Q: What does PBE give for cubic GeO₄Si [F4̄3m] (at 5 GPa) (remark: without LO-TO splitting)?
A: The highest optical phonon frequency at Γ is 1185 cm⁻¹.

Task: estimate the LDA result for monoclinic Mg₃Pb₅Se₂Te₆ [Cm].
Answer: enthalpy of formation -0.51 eV per atom

Task: estimate the PBE result for La2LuAlO6 [R-3] (-2.25% biaxial strain in the (0001) plane).
Answer: V/N 12.6 A^3/atom

Task: estimate the rSCAN result for hexagonal MgNi₄Pb [P6̄m2] (at 10 GPa).
Answer: density of states N(E) averaged over approximately E_F ± 0.2 eV 0.598 states/eV per atom

Q: What does r2SCAN give for Ti2CoSi [F-43m] (-1% biaxial strain in the (001) plane)?
A: The largest atomic spin magnetic moment is 1.403 Bohr magnetons.

Task: estimate the LDA result for MgZnO2 [Cm] (-0.75% uniaxial strain along [100]).
Answer: V/N 11.6 A^3/atom

Q: What does PBE give for CdSc2SnO6 [P-6m2] (at 6 GPa)?
A: The calculated bandgap is 0.00 eV.

Q: What does PET-OMat-S (machine-learned potential) give for Cs2MnFeS4 [Imm2] (-2% biaxial strain in the (001) plane) (remark: not the ground state)?
A: The V/N is 28.5 A^3/atom.

Q: What does PBE+U give for orthorhombic Mn₂Ni₃O₇ [Cmc2₁]?
A: The largest atomic spin magnetic moment is 3.400 Bohr magnetons.

Q: What does PET-MAD-S 1.6 (machine-learned potential) give for rhombohedral AgF₂Li [R3̄m]?
A: The V/N is 11.0 A^3/atom.

Q: What does HSE06@PBE give for tetragonal Ca₂N₂Zn [I4/mmm] (+1.2% uniaxial strain along [110])?
A: The calculated bandgap is 1.81 eV.
Experiment gives unstrained Ca2N2Zn (crystalline Ca2N2Zn, I4/mmm) a band gap of 1.6 eV (powder).

Task: estimate the GFN1-xTB (tight binding) result for WMoS2Se2 [P-6m2] (-3% biaxial strain in the (0001) plane) (remark: doubtful: it relaxed to a cell whose proportions differ from the given one's by over 8%).
Answer: V/N 17.2 A^3/atom

Task: estimate the r2SCAN result for TiO2 [C2221] (remark: without LO-TO splitting).
Answer: highest optical phonon frequency at Γ 1017 cm⁻¹
Measurements on TiO2 (rutile, P42/mnm) find a highest zone-centre phonon of 826 cm⁻¹ (single crystal, B2g mode).

Q: What does PBEsol give for trigonal CdMgS₃Zn [P3m1]?
A: The calculated bandgap is 1.69 eV.

Task: estimate the PBE result for tetragonal CuLuSSe [I4₁md].
Answer: enthalpy of formation -1.10 eV per atom

Q: What does PBEsol give for orthorhombic HfKLaO₆Ti [Pmm2]?
A: The V/N is 12.8 A^3/atom.

Q: What does PET-OMAD-S (machine-learned potential) give for orthorhombic MoS₉W₂ [Cmmm]?
A: The bulk modulus is 73 GPa.

Q: What does PBEsol give for ZnB4Pb [Pmmm]?
A: The calculated density is 7.695 g/cc, the average nearest-neighbor distance ⟨d_NN⟩ is 2.068 Å, the unit-cell edge length a is 3.136 Å, the b lattice parameter is 4.024 Å, the unit-cell edge length c is 5.399 Å and the ⟨d⟩ from the Pb site to its 12 NNs is 2.730 Å.

Q: What does PBEsol give for tetragonal HfS₆Zr₂ [I4/mmm]?
A: The density of states N(E) averaged over approximately E_F ± 0.2 eV is 0.188 states/eV per atom.

Q: What does PBE give for monoclinic GeO₈Si₂Sn [C2] (-2.4% biaxial strain in the (100) plane)?
A: The distance from Si to its farthest first-shell neighbor is 1.641 Å and the strain perpendicular to the (100) plane is 1.055 %.

Task: estimate the r2SCAN result for orthorhombic PZT 50/50 [Pmm2] (started as Pm).
Answer: calculated E_g (direct) 2.714 eV

Task: estimate the PBE result for monoclinic Al₃Ga₅N₈ [Cm] (-1.2% biaxial strain in the (001) plane).
Answer: distance from N to its farthest first-shell neighbor 1.980 Å and strain perpendicular to the (001) plane 0.557 %

Task: estimate the PBE result for tetragonal Br₄ClLi₅ [I4/mmm].
Answer: calculated E_g (direct) 5.089 eV

Q: What does PBE give for cubic NbTi [Pm3̄m]?
A: The V/N is 17.4 A^3/atom.

Task: estimate the PET-OMat-S (machine-learned potential) result for CoCrO3 [R32].
Answer: bulk modulus 202 GPa

Task: estimate the optB88-vdW result for hexagonal boron nitride [P6̄m2] (remark: without LO-TO splitting).
Answer: highest optical phonon frequency at Γ 1340 cm⁻¹
Experiment gives BN (hexagonal, AA' stacking, P63/mmc) a highest zone-centre phonon of 1366 cm⁻¹ (Raman spectroscopy).

Q: What does PET-MAD-S 1.6 (machine-learned potential) give for trigonal C₄Si₃W [P3m1]?
A: The bulk modulus is 224 GPa.

Q: What does HSE06@PBE give for anatase hafnia (+1.2% shear strain between [110] and [001])?
A: The calculated E_g (direct) is 6.573 eV.
As measured, unstrained HfO2 (monoclinic, P21/c) has a smallest direct gap of 5.61 eV (powder, 300 K, diffuse reflectance).

Q: What does PBE give for tetragonal AsBaCd₂P [P4mm]?
A: The m_h* (harmonic average over directions) is 0.333 m_0, the C11 is 78.98 GPa, the C12 is 14.40 GPa, the C13 is 24.81 GPa and the C33 is 61.56 GPa.

Task: estimate the PET-OMAD-S (machine-learned potential) result for a two-dimensional crystal of germanium monoselenide (+2% uniaxial strain in its plane, at right angles to a shortest lattice vector, other dimensions held).
Answer: energy relative to the unstrained structure 1.448 meV/atom and in-plane uniaxial stress (+ tensile, − compressive) 0.552 N/m

Task: estimate the PET-OMat-S (machine-learned potential) result for rhombohedral AsGaInSb [R3m] (+1.5% biaxial strain in the (0001) plane, other dimensions held).
Answer: energy relative to the unstrained structure 4.727 meV/atom and mean in-plane stress (negative in compression) 1.628 GPa

Task: estimate the HSE06+D3(BJ) result for monoclinic Cd₅Se₆Zn [C2/m].
Answer: calculated E_g (direct) 0.886 eV